DFT results

Calculations on Be2(BO3)F (R32) with HSE06 yield a calculated band gap Eg of 8.24 eV.

Calculations on CuTc7Si13 (Cc) with r2SCAN yield a high-frequency relative permittivity of 26.97, a wavenumber of the lowest optical phonon at the Γ point of 88 cm⁻¹ and an ω_max(Γ) with LO–TO splitting of 520 cm⁻¹.

With r2SCAN+rVV10 fit to orders, mean field, we obtain for CrSI (P42/mmc) (transition: Curie) a mean-field estimate of the Curie point from Jij fitted to spin-configuration energies of 262 K.

Calculations on K2Pd3O4 (Fmmm) with r2SCAN yield a mean atomic volume of 16.8 Å³/atom.

With r2SCAN, we obtain for RaPt2O4 (P-1) a density ρ of 10.67 g/cc, a ΔE vs. competing phases of -26 meV/atom, a crystal binding energy relative to isolated atoms of 4.82 eV/atom and a N(EF) of 0.36 per eV per atom.

Calculations on KI3Cl2 (Cmcm) with r2SCAN, of the electrons alone, at long wavelengths yield a birefringence magnitude of 0.725 and a refractive index n of 1.969.

Calculations on Hg3GeF6 (R-3) with r2SCAN with independent particles and HSE06's gap yield a polarization-dependent absorption edge shift of 0.00 eV.

Calculations on CuLiO2 (C2/m) with r2SCAN (remark: without LO-TO splitting) yield a maximum zone-center phonon frequency (no LO-TO splitting) of 666 cm⁻¹.

Calculations on GeIBr (Pnma) with r2SCAN+rVV10 yield a ΔEf of -0.42 eV/atom.

Calculations on CuHoGeCl6 (R3) with r2SCAN (remark: 4f levels left out) yield a calculated band gap Eg of 2.50 eV.

With r2SCAN, we obtain for NbNd3O7 (Cmc21) a mean atomic volume of 14.5 Å³/atom. As measured, NbNd3O7 (Cmcm) has a volume of 14.20 Å³/atom (diffraction).

Calculations on GaZnNb4C2 (P-6m2) with phonons alone in r2SCAN, at 300 K yield an electron λ_mfp (300 K, r2SCAN) of 5.3 nm.

With HSE06, we obtain for SnAg2K2Te4 (Fmm2) a calculated min. direct gap of 0.99 eV.

Calculations on AlZn (R-3m) with r2SCAN yield a spectral bandwidth of optical hyperbolicity of 0.00 eV, a C* of 1, a lightness L* of 95, an a* value of 0.00, a b* component in CIE L*a*b* color space of 1 and a minimum principal-axis plasma energy ħω_p,min of 8.27 eV.

With r2SCAN with the coupling to phonons, we obtain for cubic Laves phase Pt2Ca a γ (r2SCAN) of 7.65 mJ/(mol K²).

With r2SCAN, we obtain for LiCm2HO3 (Immm) a ΔEf of -2.64 eV/atom.

With rev-vdW-DF2, we obtain for BiCaI2 (R-3m) a mean atomic volume of 39.9 Å³/atom.

Calculations on VS3 (P21/m) with r2SCAN yield a ΔEf of -0.76 eV/atom.

With r2SCAN, we obtain for the (001) NiTaAs2 surface (Pnma) (NSP calculation) a workfunction of 5.19 eV.

With r2SCAN+rVV10, from the optical spectrum, we obtain for NaSb7Te2 (R-3m) a conduction-electron plasma energy of 1.55 eV.

Calculations on K2SiO3 (Cmcm) with HSE06 yield a calculated min. direct gap of 5.79 eV.

Calculations on PdCdBi2O6 (R3) with vdW-DF3-opt2 yield a density ρ of 8.80 g/cc and a ΔE vs. competing phases of 38 meV/atom.

With r2SCAN, we obtain for CaBr2Cl4 (P2/m) an ε(0) of 15.5.

Calculations on Ge2SiO7B (P1) with DD-RSH-CAM with spin-orbit coupling yield a calculated minimum direct energy gap less the fundamental gap with the dielectric-dependent range-separated hybrid DD-RSH-CAM of 0.02 eV.

Calculations on B2 RhHf with r2SCAN yield a ΔEf of -0.90 eV/atom. In the lab, it shows a formation enthalpy of -191.6 kJ/mol, or -0.9929 eV/atom (experimental value quoted from Topor and Kleppa).

With r2SCAN+rVV10, we obtain for Cd3Se2Br2 (Pmc21) a ΔEf of -0.80 eV/atom.

Calculations on YTlP2Se6 (P21) with r2SCAN+rVV10 yield a ΔEf of -0.76 eV/atom.

With r2SCAN, we obtain for In4Y2O9 (P-3) a ΔEf of -2.48 eV/atom.

Calculations on LaSbS (I4/mmm) with r2SCAN yield a ΔEf of -1.81 eV/atom.

With r2SCAN+rVV10, we obtain for AlSCl (Pnma) a ΔEf of -1.50 eV/atom.

Calculations on TlAcLa2 (P4/mmm) with r2SCAN+rVV10 yield a mean atomic volume of 33.6 Å³/atom.

Calculations on FePbO3 (I4mm) with r2SCAN yield a mean atomic volume of 12.1 Å³/atom.